DFT results

SbS2 (#12); r2SCAN+rVV10; average volume per atom 23.9 A^3/atom
ordered HfGe0.5Si1.5 (#20); r2SCAN; average volume per atom 16.4 A^3/atom
LiBeSb (#186); HSE06; average volume per atom 16.7 A^3/atom; vs experimental value: volume 16.78 Å³/atom (diffraction)
Li4MnFe3O8 (C2/m); r2SCAN+U; average volume per atom 9.1 A^3/atom
Ti3TlN (#221); PBEsol; average volume per atom 14.4 A^3/atom
La4SnBi2 (#122); r2SCAN+rVV10; average volume per atom 34.0 A^3/atom
Nb3Te2 (#139); r2SCAN; average volume per atom 23.3 A^3/atom
Ag2MgGeS4 (#7); HSE06; average volume per atom 22.6 A^3/atom